Calculated properties

Li1 O6 Sb1 Te1 (space group No. 146)
functional: DFT (r2SCAN)
calculated electronic band gap: 2.24 eV

In1 Ta5 Zr2 (space group No. 123)
functional: DFT (r2SCAN)
calculated electronic band gap: 0.00 eV

Cd1 Hg2 Se4 Zn1 (space group No. 82)
functional: hybrid DFT (HSE06)
calculated electronic band gap: 0.83 eV

Ge1 Li2 O4 Zn1 (space group No. 36)
functional: DFT (r2SCAN)
calculated electronic band gap: 3.67 eV

clinopyroxene MgGeO3
functional: r2SCAN+rVV10
calculated electronic band gap: 3.43 eV
experimental value: MgGeO3 (Pbca): optical gap 5.68 eV (polycrystal, 295 K, diffuse reflectance)

Ga1 La1 O6 W1 (space group No. 149)
functional: hybrid DFT (HSE06)
calculated electronic band gap: 4.23 eV

Nb2 O5 (space group No. 42)
functional: DFT (r2SCAN)
calculated electronic band gap: 1.29 eV
experimental value: Nb2 O5 (orthorhombic, Pbam): band gap 3.5 eV

C3 La2 N6 (space group No. 167)
functional: hybrid DFT (HSE06)
calculated electronic band gap: 4.95 eV

Cs2 F6 Ga1 Na1 (space group No. 225)
functional: hybrid DFT (HSE06)
calculated electronic band gap: 8.48 eV

GeS2-II
functional: DD-r2SCANH with spin-orbit coupling
calculated electronic band gap: 4.02 eV
experimental value: GeS2 (phase not stated): band gap 3.4 eV

Ca1 N2 Zn2 (space group No. 164)
functional: hybrid DFT (HSE06)
calculated electronic band gap: 1.86 eV
experimental value: band gap 1.9 eV (crystalline Ca1 N2 Zn2, powder, 300 K, optical absorption)

beta-InSe
functional: DD-r2SCANH with spin-orbit coupling
calculated electronic band gap: 1.50 eV
experimental value: band gap 1.34 eV (as the energy of the lowest free exciton, at 17 K, by optical absorption, on a single crystal)